{"compound": "NaTh₂S₃", "space_group": "P-3m1", "system": "(0001) surface", "method": "r²SCAN", "surface energy [J/m²]": 0.53}
{"compound": "CO2", "space_group": "Pnma", "method": "rev-vdW-DF2", "magnetic moment [μB per atom]": 0.00}
{"compound": "MgHfSi2Te6", "space_group": "R3", "system": "neutral Mg vacancy", "method": "r²SCAN", "change of the net moment by a vacancy [μB]": 0.00}
{"compound": "Mg₄Al₆Te₁₃", "space_group": "I-43m", "method": "r2SCAN+rVV10", "magnetic moment [μB per atom]": 0.00}
{"compound": "LiB₄", "space_group": "I-42m", "method": "r²SCAN", "volume [Å³ per atom]": 7.4}
{"compound": "AlB2-type ZrB2", "space_group": "P6/mmm", "system": "(10-11) surface", "method": "r²SCAN", "surface energy [J/m²]": 2.94}
{"compound": "Sr₂CaMoO₆", "space_group": "P2₁/c", "method": "HSE", "calculated band gap [eV]": 3.80, "lab value": "band gap = 2.7 eV (powder, diffuse reflectance)"}
{"compound": "Zr₃Ru₂OsB₃", "space_group": "Pmma", "system": "(100) surface", "method": "r²SCAN", "surface energy [J/m²]": 3.14}